Simulation summary

compound	space group	method	remark	result	expt.
ordered In0.5Al0.5P0.75As0.25	Cmm2, #35	MACE-MPA-0 (machine-learned potential)	-	VRH shear modulus G 35.44 GPa; E_VRH 92.65 GPa; Poisson's ratio from the Hill-averaged bulk and shear moduli 0.307; Vickers hardness (empirical model) 5.351 GPa; longitudinal sound speed in the polycrystalline material 5.723 km s⁻¹; polycrystalline transverse sound velocity 3.018 km s⁻¹	-
Pt6SiGe3	C2/m	MACE-MPA-0 (machine-learned potential)	-	VRH shear modulus G 53.91 GPa; E_VRH 147.2 GPa; highest Γ-point phonon frequency of the simulation cell 254.2 1/cm; enthalpy of mixing ΔH_mix from the Cmcm end members Pt3Ge2 and Pt3Si2 7.385 meV atom⁻¹; Poisson's ratio from the Hill-averaged bulk and shear moduli 0.365; longitudinal sound speed in the polycrystalline material 4.162 km s⁻¹	-
TiNiSi4	R-3m	PET-OMat-S (machine-learned potential)	-	VRH shear modulus G 63.89 GPa; E_VRH 163.1 GPa; C11 188.5 GPa; C12 94.90 GPa; C13 72.77 GPa; C33 236.2 GPa	-
Cd2MgO6Zn3	Cm, #8	MACE-MPA-0 (machine-learned potential)	-	VRH shear modulus G 30.29 GPa; E_VRH 83.06 GPa; highest Γ-point phonon frequency of the simulation cell 543.7 1/cm; enthalpy of mixing ΔH_mix from the Cm end members CdZn2O3 and CdMg2O3 -1.383 meV atom⁻¹; Poisson's ratio from the Hill-averaged bulk and shear moduli 0.371; longitudinal sound speed in the polycrystalline material 5.205 km s⁻¹	-
La2NiO6Sn	P21/c, #14	GGA-PBE	-	VRH shear modulus G 56.42 GPa; E_VRH 149.2 GPa; largest single-site spin moment (m_max) 1.553 μB; Poisson's ratio from the Hill-averaged bulk and shear moduli 0.322; longitudinal sound speed in the polycrystalline material 5.582 km s⁻¹; polycrystalline transverse sound velocity 2.860 km s⁻¹	-
Cd6SSe4Te	Cm, #8	Stillinger-Weber (force field)	-	VRH shear modulus G 29.87 GPa; E_VRH 75.30 GPa; highest Γ-point phonon frequency of the simulation cell 351.9 1/cm; enthalpy of mixing ΔH_mix from the Cmc21 end members Cd3SSe2 and Cd3TeSe2 2.277 meV atom⁻¹; Poisson's ratio from the Hill-averaged bulk and shear moduli 0.260; longitudinal sound speed in the polycrystalline material 4.038 km s⁻¹	-
InGaSe2	P-3m1	PET-OMat-S+D3(BJ) (machine-learned potential)	-	VRH shear modulus G 15.57 GPa; E_VRH 39.74 GPa; C11 71.93 GPa; C12 24.35 GPa; C13 11.81 GPa; C33 41.24 GPa	-
AlO8RhTa2	Imm2, #44	GGA-PBEsol	-	VRH shear modulus G 104.7 GPa; E_VRH 274.0 GPa; highest Γ-point phonon frequency of the simulation cell 845.5 1/cm; enthalpy of mixing ΔH_mix from the I41md end members RhTaO4 and AlTaO4 8.271 meV atom⁻¹; Poisson's ratio from the Hill-averaged bulk and shear moduli 0.308; longitudinal sound speed in the polycrystalline material 6.862 km s⁻¹	-
Al2Au2EuK	Cm, #8	MACE-MPA-0 (machine-learned potential)	-	VRH shear modulus G 16.18 GPa; E_VRH 42.18 GPa	-
chromium tantalate	Cmmm, #65	PET-OMat-S (machine-learned potential)	-	VRH shear modulus G 90.66 GPa; E_VRH 236.8 GPa; Poisson's ratio from the Hill-averaged bulk and shear moduli 0.306; longitudinal sound speed in the polycrystalline material 6.677 km s⁻¹; polycrystalline transverse sound velocity 3.529 km s⁻¹; Debye temperature from elastic constants 523.5 K	CrTaO4 (alloy, P42/mnm): shear modulus 107 GPa, Young's modulus 268 GPa
AlGaN2	R-3m	r²SCAN+D3(BJ)	-	VRH shear modulus G 196.7 GPa; E_VRH 473.8 GPa; C11 593.1 GPa; C12 130.1 GPa; C13 78.40 GPa; C33 644.7 GPa	-
NNbTa	Cm, #8	PET-OMAD-S (machine-learned potential)	-	VRH shear modulus G 115.1 GPa; E_VRH 299.2 GPa; Poisson's ratio from the Hill-averaged bulk and shear moduli 0.299	-
HfS2Se2Sn	Pm, #6	PET-OMAD-S+D3(BJ) (machine-learned potential)	-	VRH shear modulus G 24.76 GPa; E_VRH 62.26 GPa	-
ordered SbSBr0.5I0.5	Pmn21, #31	PBE+D3(BJ)	-	VRH shear modulus G 13.14 GPa; E_VRH 33.03 GPa; Poisson's ratio from the Hill-averaged bulk and shear moduli 0.257	-
Cl2INa3	C2/c, #15	SevenNet-0 (machine-learned potential)	-	VRH shear modulus G 10.10 GPa; E_VRH 25.55 GPa; highest Γ-point phonon frequency of the simulation cell 186.9 1/cm; enthalpy of mixing ΔH_mix from the Fm-3m end members NaCl and NaI 31.95 meV atom⁻¹; Poisson's ratio from the Hill-averaged bulk and shear moduli 0.265; longitudinal sound speed in the polycrystalline material 3.396 km s⁻¹	-
RuNiSi2	P21	GGA-PBEsol	doubtful	VRH shear modulus G 106.1 GPa; E_VRH 276.3 GPa; Poisson's ratio from the Hill-averaged bulk and shear moduli 0.302	-